## Sn4GeSi3 in Pmm2
PBEsol results
mean atomic volume: 27 Å3/atom

## tetragonal AgScO in P4/nmm, fixed LuAgO cell
PBEsol results
density of states N(E) averaged over approximately EF ± 0.2 eV: 0.302 states/eV per atom

## hexagonal gallium phosphide, (11-20) in-plane biaxial strain of -1.5%
B3LYP results
calculated band gap: 2.4 eV
observed: GaP (wurtzite, P63mc): band gap = 2.13 eV (nanostructure, 4 K)

## As4Se3 in R-3m, at 6 GPa
vdW-DF3-opt1 results
remark: without LO-TO splitting
highest phonon wavenumber at q = 0 (without LO–TO splitting): 266 cm^-1

## Ti2WC2 in R3m
r2SCAN results
lattice parameter a: 3.033 Å
cell length c: 21.82 Å
density ρ: 8.698 g cm⁻³
average nearest-neighbor distance: 2.114 Å

## orthorhombic NiCu2W in Pmmm
HSEsol+SOC results
mean atomic volume: 12 Å3/atom

## hexagonal NiGdAs in P63/mmc, fixed LaNiAs cell
r2SCAN results
wavenumber of the lowest-lying optical phonon at the Brillouin zone centre (negative if imaginary): 70.38 cm^-1

## ZnHfO3 in R3c
GW (G0W0@r2SCAN) results
calculated min. direct gap: 5.519 eV

## zinc-blende Si0.5Ge0.5 in F-43m, uniaxially strained by +2.25% along [110]
HSE06 results
calculated band gap: 0.9 eV
observed: Si0.5Ge0.5 (alloy, amorphous): optical gap = 1.45 eV (film, hydrogenated a-Si,Ge:H, about 50 at.% Ge, glow discharge, Tauc plot)

## orthorhombic IrNbTi2 in Ama2
AM05 results
density of states N(E) averaged over approximately EF ± 0.2 eV: 1.039 states/eV per atom

## GaAlBP3 in P3m1
PET-MAD-S 1.6 (machine-learned potential) results
elastic stiffness c44: 60.46 GPa
Poisson's ratio (Voigt–Reuss–Hill average): 0.226
Vickers hardness predicted by an empirical model: 9.884 GPa
longitudinal wave velocity of the polycrystalline aggregate: 7.621 km/s
vt (polycrystal): 4.532 km/s
θD from the mean sound velocity: 576.5 K

## Ba2IrO4 in I4/mmm
HSE06 results
mean atomic volume: 15 Å3/atom